Simulation summary

RaHg2P2 (P-3m1); DFT (PBEsol); formation energy per atom: -0.37 eV per atom
cubic As₃BiGa₄ (P-43m); GFN1-xTB (tight binding); average volume per atom: 27.3 Å^3/atom
rhombohedral Bi, +0.75% uniaxial deformation along [11-20]; PBEsol+D3(BJ) (remark: doubtful: the k-mesh, or the interpolation on it, may be too coarse); electronic DOS in a window of about ±0.2 eV centered on the Fermi energy: 0.109 states/eV per atom
ZnGaNO (Pca21); HSE06 hybrid DFT; calculated VBM–CBM gap: 2.67 eV
trigonal Ni₂RuSi₄W₂ (P3m1); DFT-LDA; formation energy per atom: -0.14 eV per atom
rhombohedral Cu₄RuZn₂ (R3m); r2SCAN meta-GGA; average volume per atom: 12.5 Å^3/atom
Sc2Rh4ZnAl (P4/mmm); HSE06 hybrid DFT; calculated VBM–CBM gap: 0.00 eV
monoclinic Br₂ISc (C2/m), -2.4% (001) biaxial strain; PET-MAD-S 1.6+D3(BJ) (machine-learned potential); average volume per atom: 31.9 Å^3/atom
TaNi3 (Pm-3m); DFT (PBEsol); average volume per atom: 12.0 Å^3/atom [experiment: TaNi3 (Pmmn): volume = 12.34 Å³/atom (diffraction)]
tetragonal Ag₂Pd₅Te (I4mm); DFT (PBEsol); electronic DOS in a window of about ±0.2 eV centered on the Fermi energy: 0.483 states/eV per atom
C4H10F4PbS2 (P21/c); HSE06+D3 (remark: doubtful); hole effective mass m_h* harmonically averaged over directions: 8.212 m_e
RbCuWO4 (I-4), +3% biaxial strain in the (001) plane; HSE06 hybrid DFT; average volume per atom: 20.4 Å^3/atom